First-principles data

With GGA-PBEsol, we obtain for MgIn2Se4 (I422) (at 4 GPa) an average volume per atom of 23.3 Å³/atom.
Calculations on HMnOI (Pmc21, No. 26) ((010)-plane biaxial strain: -3%) with r²SCAN yield an effective mass of electrons of 0.35 m0.
Calculations on ReO3-type WO3 (P = 20 GPa) with r²SCAN yield an average volume per atom of 12.9 Å³/atom. In experiments on WO3 (P21/c) at ambient pressure, the volume is 13.24 Å³/atom (diffraction).
Calculations on MgNiSn2O6 (R3) (spins alternating (0001) planes) with r²SCAN yield a density ρ of 6.180 g/cm³ and a mean distance to the closest neighbouring atom of 2.037 Å.